| Compound | Symmetry | System | lab value | Functional | Remark | Cell volume per atom [Å³ per atom] |
|---|---|---|---|---|---|---|
| Ti2Bi5S12 | C2/m | - | - | r2SCAN | - | 24.2 |
| NiPtIrTi | Pmmm, No. 47 | - | - | r2SCAN | - | 13.6 |
| Mg3GaN3 | P4/mmm | - | - | r2SCAN | - | 11.9 |
| Al2Ga2PSb3 | R3m, No. 160 | - | - | PET-MAD-S 1.6 (machine-learned potential) | - | 27.0 |
| MgZn2S3 | P-4m2 | - | - | PBEsol | - | 20.3 |
| CdHgTe2 | P-4m2 | - | - | r2SCAN | - | 35.4 |
| Bi3Al3Cd2ZnTe3 | Cm, No. 8 | - | - | r2SCAN+D3(BJ)-ATM | - | 32.1 |
| ZrSc2N3 | Immm, No. 71 | -0.5% uniaxial strain along [010] | - | SevenNet-l3i5 (machine-learned potential) | - | 11.7 |
| aluminium monotelluride | Fm-3m, No. 225 | - | - | HSE06 | - | 24.5 |
| Zn2CaSiGe | Cmcm, No. 63 | - | - | PBEsol | doubtful: it relaxed to a cell whose proportions differ from the given one's by over 8% | 18.2 |
| BiSeO | I4/mmm, No. 139 | +2% uniaxial strain along [001] | - | PBEsol+D3 | - | 20.5 |
| RuPbTeO6 | P312, No. 149 | at 2.5 GPa | - | LAK | - | 14.1 |
| AuBO2 | C2/c | - | - | HSE06+D3 | - | 13.4 |
| Zn2MgO3 | I4/mmm, No. 139 | +2.25% biaxial strain in the (001) plane | - | PBEsol | - | 9.8 |
| dicobalt carbide | Pnnm, No. 58 | -0.75% biaxial strain in the (001) plane | unstrained Co2C (Pnnm): volume 9.38 Å³/atom (diffraction) | HSE06 | - | 8.6 |
| MgKPCl6 | P312, No. 149 | - | - | r2SCAN | - | 27.3 |
| hexagonal calcium dihydride | - | started as Cmcm | CaH2 (Pnma): volume 12.25 Å³/atom (150 K, diffraction) | PBEsol+D3 | - | 10.4 |
| W2Ni | I4/mcm | - | - | HSE06 | - | 13.9 |
| Be2ZnCdSe4 | Pc | - | - | HSEsol | - | 20.4 |
| Si2Se | P21/m, No. 11 | - | - | LDA | - | 21.9 |
| eta-Ti3N2 | - | - | - | r2SCAN | - | 11.1 |
| CuInSrS3 | Cmcm, No. 63 | - | - | r2SCAN | - | 20.9 |
| praseodymium orthochromite | R-3c, No. 167 | - | PrCrO3 (Pm-3m): volume 11.77 Å³/atom (diffraction) | HSE06 | - | 11.4 |
| Rh2YCa | Cmmm, No. 65 | - | - | r2SCAN+D3(BJ)-ATM | - | 19.6 |
| CaSrCs2As2 | P-4m2, No. 115 | - | - | rev-vdW-DF2 | - | 39.7 |
| ordered SnSe0.6Te0.4 | Immm, No. 71 | - | - | SCAN+rVV10 | - | 28.8 |
| aluminium antimonide | P63/mmc, No. 194 | +1% biaxial strain in the (0001) plane | unstrained AlSb (F-43m): volume 28.86 Å³/atom (diffraction) | rMS-RPBEl | - | 23.7 |
| ordered Si0.25Ge0.75O2 | P2, No. 3 | - | - | PBEsol | - | 8.8 |
| Ag2BaGeSSe3 | P1, No. 1 | -2% uniaxial strain along [100] | - | HSE06 | - | 26.3 |
| ZnCdMgTeO6 | R3, No. 146 | - | - | r2SCAN | - | 11.3 |
| Al3InN2As2 | P3m1, No. 156 | at 5 GPa | - | vdW-DF3-opt1 | - | 16.8 |
| Hg5Ir2 | C2/m, No. 12 | - | - | HSE06 | - | 22.3 |